Simulation summary

B1 LaP, +1.2% equibiaxial strain in (001); PET-OMat-S (machine-learned potential) (remark: without LO-TO splitting); top optical phonon 159 cm-1
Ga2In2AsSb3 (#6); PET-OMat-S+D3(BJ) (machine-learned potential); energy of formation -0.08 eV/atom
Co2Si (#139), cell parameters taken from Pt2Si; RPBE; net moment 0.57 μB/atom
InAu2Sb (#187); vdW-DF-cx; volume 22.9 Å³/atom
Sn3GeSi2N8 (#6), -1% equibiaxial strain in (100); DFT-PBE; energy relative to the unstrained cell 2.223 meV/atom; mean in-plane stress, positive in tension -2.447 GPa
Ag11CuSn4 (#6), -2% equibiaxial strain in (001); DFT-PBE; volume 18.8 Å³/atom
AgCo (#187); DFT-PBE; density of states within about 0.2 eV of the Fermi level 1.028 states/eV per atom; mean Fermi velocity 3.308 10⁵ m/s; spin polarisation near the Fermi level -70.27 %; largest spin moment on one atom 1.758 μB
CrPbO4 (Cmmm); LAK; net moment 0.33 μB/atom
ScY2Zn8In (#25); PET-MAD-S 1.6 (machine-learned potential); volume 18.5 Å³/atom
Y2Sc4InN7 (#160); PET-MAD-S 1.6 (machine-learned potential); volume 12.4 Å³/atom
BaSnN3 (Pm-3m); DFT (r2SCAN); lowest optical phonon at the zone centre (negative if imaginary) 127.3 cm⁻¹
MoNbSe4 (#65); DFT-PBE; energy of formation -0.44 eV/atom
CuPt-ordered In2PAs; GFN1-xTB (tight binding) (remark: without LO-TO splitting); top optical phonon 327 cm-1
Sn2SSe3 (#164), ordered, space group P-3m1, 12% unlike pairs; DFT (LDA); energy relative to the P3m1 order -0.011 meV/atom
Ru2GeSi (#31); DFT-PBEsol; longest distance from Ru to its first shell of neighbours 2.521 Å
GaAlNP (#156); PET-OMat-S (machine-learned potential); bulk modulus 111 GPa
cubic perovskite SrCoO3, non-spin-polarized; DFT-PBEsol; computed band gap 0.00 eV
ErS (#225); DFT-PBE (remark: not the ground state); volume 21.6 Å³/atom; vs experiment: volume = 20.15 Å³/atom (diffraction)
ScGaAl2O6 (#146); DFT-PBEsol; computed smallest direct gap 4.597 eV
w-BN (#186); DFT (r2SCAN) (remark: without LO-TO splitting); top optical phonon 1142 cm-1; vs experiment: BN (hexagonal, AA' stacking, P63/mmc): highest zone-centre phonon = 1366 cm⁻¹ (Raman spectroscopy)
Sc2AlN3 (#139); GW (G0W0 from PBE); computed smallest direct gap 1.524 eV
CeMg (#221), +2.4% [001] uniaxial strain; MS2 (remark: without LO-TO splitting); top optical phonon 228 cm-1
Li3CoAs2O8 (P21/c); PBE+U; volume 11.1 Å³/atom
SrPbTi2O6 (P4/mmm), +1.5% biaxial strain in the (001) plane, other dimensions held; DFT (r2SCAN) (remark: doubtful); hole mass (harmonic mean over directions) 1.648 m_e